DFT (PBEsol) run on ordered Sn0.5Ge0.5 (space group P-3m1) finished: volume = 28.6 Å³ per atom
r2SCAN meta-GGA run on ordered Ti0.5Zr0.5N (space group P-6m2) finished: resistivity from phonons at 300 K (in the basal plane) = 31.02 μΩ cm, resistivity from phonons at 300 K (along c) = 12.18 μΩ cm, electron-phonon coupling constant λ = 0.385, electrons' mean free path at 300 K = 7.926 nm
DFT (PBEsol) run on zinc-blende indium phosphide, under uniaxial strain of +1.5% in the [001] direction, other dimensions fixed finished: calculated smallest direct gap = 0.461 eV [measured: unstrained InP (cubic, F-43m): band gap 1.34 eV (293 K)]
DFT (PBEsol) run on B2 MgAg (space group Pm-3m), +2.4% biaxial strain in the (110) plane (remark: doubtful) finished: energy relative to the unstrained cell = 8.474 meV/atom
DFT (PBE) run on hexagonal lanthanum oxysulfide (space group P-3m1), under 4 GPa finished: calculated band gap = 3.17 eV
DFT (PBEsol) run on indium (space group I4/mmm), under uniaxial strain of +1% in the [100] direction finished: electron-phonon coupling constant λ = 0.929, electrons' mean free path at 300 K = 9.436 nm [measured: unstrained In (I4/mmm): electron–phonon coupling constant 0.69 (by McMillan's formula, inverted McMillan formula from Tc and the Debye temperature)]
DFT (PBE) run on NiCuAl2 (space group P4/mmm), on the lattice of PtCuAl2 finished: calculated band gap = 0.00 eV
PET-OMAD-S (machine-learned potential) run on RuWSi (space group F-43m) finished: longitudinal speed of sound in a polycrystal = 5.418 km/s, transverse speed of sound in a polycrystal = 2.402 km/s, elastic Debye temperature = 320.6 K
DFT (PBEsol) run on shandite-type Sn2Ni3S2 finished: resistivity at 300 K = 42.7 μΩ cm [measured: resistivity 40 μΩ cm (polycrystal, 98% dense, 300 K, Linseis LSR3-800)]
DFT (PBEsol) run on vanadium monoselenide (space group P63/mmc) (remark: not the ground state) finished: calculated band gap = 0.00 eV
HSE06 hybrid DFT run on half-Heusler TiPtGe (space group F-43m), at 3 GPa finished: calculated band gap = 1.74 eV
DFT (PBEsol) run on 2H-silicon carbide, (0001)-plane biaxial strain: +1.5% finished: volume = 10.6 Å³ per atom [measured: unstrained SiC (P63mc): volume 10.34 Å³/atom (diffraction)]
r2SCAN meta-GGA run on body-centered cubic rubidium, under 1.5 GPa finished: electron-phonon coupling constant λ = 0.044, electrons' mean free path at 300 K = 97.46 nm
PET-MAD-S 1.6 (machine-learned potential) run on TiHfC (space group R3m) (remark: without LO-TO splitting) finished: top optical phonon = 570 cm⁻¹
DFT (PBE) run on Cs2PtC2 (space group P-3m1) finished: lowest optical phonon at the zone centre (negative if imaginary) = 26.11 cm⁻¹
PET-OMAD-S (machine-learned potential) run on MoHf3N4 (space group P-6m2) finished: volume = 10.9 Å³ per atom